compound  space group  case  theory  remark  result  lab value
tetragonal Na<sub>2</sub>CsSbSe<sub>4</sub>  I-42m  -  DFT (PBEsol)  -  hole mass (harmonic mean over directions) 1.854 m_e; shear modulus (Hill average) 7.10 GPa; Young's modulus (Hill average) 18.82 GPa; elastic constant C11 37.51 GPa; elastic constant C12 18.02 GPa; elastic constant C13 10.56 GPa  -
tetragonal GaIn<sub>3</sub>Sb<sub>4</sub>  I-42m  -  hybrid DFT (HSE06)  -  theoretical band gap 0.31 eV  -
monoclinic Cd<sub>2</sub>Mg<sub>2</sub>STe<sub>3</sub>  Cm  -  optB88-vdW  -  theoretical band gap 1.16 eV  -
TiSn3S8  R-3m  -  PET-MAD-S 1.6 (machine-learned potential)  -  formation energy -0.75 eV per atom  -
orthorhombic InYSe<sub>3</sub>  Pnma  -  MACE-MPA-0 (machine-learned potential)  -  lowest optical phonon at the zone centre (negative if imaginary) -36.22 cm⁻¹  -
TaNbGaB  Cm  -  optB88-vdW  doubtful: it includes the strain energy of another functional's geometry  formation energy -0.44 eV per atom  -
tetragonal In<sub>2</sub>TaTi<sub>3</sub>  P4/mmm  pressure: 2.5 GPa  DFT-LDA  -  density of states within about 0.2 eV of the Fermi level 0.721 states/eV per atom  -
trigonal ScHgRbF<sub>6</sub>  P312  -  DFT (r2SCAN)  without LO-TO splitting  highest zone-center phonon frequency 479 cm⁻¹  -
trigonal La<sub>2</sub>CF<sub>2</sub>  P-3m1  -  DFT (PBEsol)  -  elastic constant C13 65.55 GPa; elastic constant C33 148.7 GPa; elastic constant C44 51.21 GPa; Poisson's ratio (Hill average) 0.291; longitudinal speed of sound in a polycrystal 5.209 km/s; transverse speed of sound in a polycrystal 2.830 km/s  -
orthorhombic CoIrRuW  Pmmm  -  SevenNet-0 (machine-learned potential)  -  formation energy -0.15 eV per atom  -
orthorhombic cadmium diphosphide  -  -  DFT-LDA  -  volume 22.2 Å³ per atom  volume = 23.07 Å³/atom (diffraction)
BaSrPd2P2  P-3m1  -  DFT (r2SCAN)  -  formation energy -1.10 eV per atom  -